Simulation summary

Q: What does r2SCAN give for CuMg2GaSe4 in I-4, tetragonal?
A: The electronic dielectric permittivity εel (r2SCAN meta-GGA) is 5.98.

Task: estimate the r2SCAN+U result for double perovskite Ba2MnMoO6.
Answer: bulk modulus 133 GPa

Q: What does r2SCAN give for HfNbAs in Pnma, orthorhombic?
A: The ρ is 10.70 g/cm3, the E_hull (compound itself excluded from the hull) is -97 meV/atom, the crystal binding energy relative to isolated atoms is 6.11 eV atom⁻¹ and the total density of states (TDOS) at EF is 0.47 per eV per atom.

Q: What does r2SCAN+rVV10 give for PbSnTe2 in R-3m, rhombohedral?
A: The lattice thermal conductivity along the a axis at 300 K from the Boltzmann transport equation with r2SCAN is 1.15 W/(m K), the b-axis lattice thermal conductivity at 300 K from the Boltzmann transport equation with r2SCAN is 1.15 W/(m K), the c-axis lattice thermal conductivity at 300 K from the Boltzmann transport equation with r2SCAN is 1.11 W/(m K), the phonon mean free path at 50% cumulative lattice thermal conductivity at 300 K (BTE, r2SCAN) is 3.0 nm, the isotope-pure κph at T = 300 K, averaged over directions (BTE, r2SCAN) is 1.14 W/(m K) and the proportion of heat-carrying phonon scattering due to four-phonon interactions in an r2SCAN BTE calculation at 300 K is 19.3 %.
In experiments on Pb0.5Sn0.5Te (alloy, Fm-3m), the thermal conductivity is 0.77 W/(m K) (295 K, less the electrons' part).

Q: What does r2SCAN give for Mg3MnTe4 in Pmm2?
A: The shear modulus of elasticity is 13 GPa and the Young modulus is 36 GPa.

Task: estimate the r2SCAN+U with independent particles and r2SCAN+U's gap result for Sr3Mo2O7 in C2/c.
Answer: polarization anisotropy of the absorption onset 0.12 eV, ε∞ (IPA) 5.64 and α(589 nm) 0.36 per μm

Q: What does r2SCAN give for a (112)-oriented ZrTi2Ga4 surface in I4/mmm, tetragonal?
A: The work function φ is 4.1 eV.

Q: What does HSE06 give for Ba2GeTe4 in P21/m?
A: The atomic volume is 39 Å³ per atom.

Task: estimate the r2SCAN+rVV10 result for Sr3Ga2P4 in C2/c.
Answer: formation energy per atom -1.1 eV atom⁻¹

Q: What does derived from AMSET without the carriers' screening of phonons (r2SCAN's bands fitted to HSE06's, with spin-orbit coupling), and from the phonons' Boltzmann equation (r2SCAN+rVV10) give for BiInSe3 in P21/m?
A: The n-type zT_max at 600 K with κ_lat extrapolated from 300 K is 0.29.

Task: estimate the HSE06 result for NaMn3I8 in R-3m, rhombohedral.
Answer: calculated Eg 0.0 eV

Task: estimate the r2SCAN+U+rVV10 result for KCu3P3O8F6 in C2/c, monoclinic.
Answer: bulk modulus 43 GPa

Q: What does r2SCAN+rVV10, for the best-conducting or the mean polarisation give for La4IrSe3 in Cmmm, orthorhombic (remark: above a zero of ε1 at 1.10 eV that is too damped to count)?
A: The lowest plasmon energy ħω_p (highest-conductivity or averaged polarization) is 11.43 eV.

Task: estimate the perturbation theory (r2SCAN) result for BaIn4Se7 in Pmn21.
Answer: high-frequency dielectric constant used as input to AMSET 6.6

Task: estimate the r2SCAN result for Al2GeS in I-42d, tetragonal.
Answer: atomic volume 22 Å³ per atom

Q: What does HSE06, with r2SCAN's spin-orbit correction give for Zn3TeSe2 in Imm2, orthorhombic (wavelength: 580, thickness: 500, diameter: 5, bias: 0, gap: HSE06, bands: semilocal)?
A: The calculated energy gap of the photodiode's absorbing layer is 1.86 eV.

Task: estimate the r2SCAN result for a (01-12)-oriented VCo2Ni surface in R-3m, rhombohedral.
Answer: E_surf 2.6 J/m2

Task: estimate the DD-r2SCANH result for SiO2 in I-42d.
Answer: minimum direct energy gap less the fundamental gap with the dielectric-dependent hybrid DD-r²SCANH 0.00 eV

Q: What does r2SCAN give for TmYO3 in C2, monoclinic?
A: The atomic volume is 14 Å³ per atom.

Q: What does r2SCAN+rVV10 give for Mg2Ga2SeS4 in P-3m1, trigonal?
A: The lattice thermal conductivity along the a axis at 300 K from the Boltzmann transport equation with r2SCAN is 13.10 W/(m K), the b-axis lattice thermal conductivity at 300 K from the Boltzmann transport equation with r2SCAN is 13.10 W/(m K), the phonon mean free path at 50% cumulative lattice thermal conductivity at 300 K (BTE, r2SCAN) is 43.4 nm and the proportion of heat-carrying phonon scattering due to four-phonon interactions in an r2SCAN BTE calculation at 300 K is 6.5 %.

Q: What does r2SCAN+rVV10, with independent particles give for Tl2SnTe5 in I4/mcm, tetragonal?
A: The extinction coefficient κ of the film at a wavelength of 248 nm is 2.66 and the thin-film refractive index (n) at λ = 248 nm is 1.54.

Q: What does r2SCAN give for MgSn2O3 in Pnma, orthorhombic?
A: The calculated Eg is 1.3 eV.

Q: What does HSE06 give for double perovskite barium lutetium tantalate?
A: The magnetic moment is 0.0 μB per atom.

Q: What does phonons at Γ and the response to a field (r2SCAN) give for Ag2GaAlSe2S2 in C2?
A: The static relative permittivity supplied to AMSET is 9.0 and the effective polar-mode energy Epo is 28 meV.

Task: estimate the r2SCAN+rVV10 result for La3YS6 in R-3, rhombohedral.
Answer: bulk modulus 64 GPa

Q: What does r2SCAN+rVV10, without spin-orbit coupling, averaged at 300 K, over all directions give for benjaminite Ag3Bi7S12?
A: The mean hole effective mass mh* is 0.67 m_e.

Q: What does r2SCAN+U give for CuCr2O4 in I41/amd?
A: The highest zone-centre vibrational wavenumber excluding the longitudinal-optical (LO) shift is 646 cm-1, the fraction of the total IR intensity in the strongest line is 33 %, the IIR of the most intense line is 1499 km/mol per formula unit, the volume-normalised total infrared band strength is 64.19 km/mol per Å³ and the wavenumber of the most intense infrared absorption band is 486 cm-1.

Q: What does HSE06+D3 give for Mg3Al2Se6 in R-3m (temperature: 300, grain: 20)?
A: The HSE06-BTE average κ_lat at 300 K with no isotope scattering is 6.31 W/(m K), the relative contribution of four-phonon processes to the scattering of heat-carrying modes at 300 K, from the Boltzmann transport equation with HSE06 is 9.1 % and the phonon mean free path at which the normalized cumulative κL reaches 0.5 (BTE with HSE06, T = 300 K) is 29.9 nm.

Task: estimate the r2SCAN+U, for one domain at 0 K result for brownmillerite (tetracalcium aluminoferrite).
Answer: magnitude of d33 along [001] 3.9 pC/N

Q: What does strained cells' levels (r2SCAN, without spin-orbit coupling) give for Tl3AgTe2 in P21/c?
A: The deformation potential constant E1 for electrons is 1.4 eV.

Task: estimate the r2SCAN result for Nb8In in I4/mmm.
Answer: magnetic moment 0.0 μB per atom

Task: estimate the r2SCAN+rVV10 result for NaTaSiO5 in C2/c, monoclinic.
Answer: formation energy per atom -3.0 eV atom⁻¹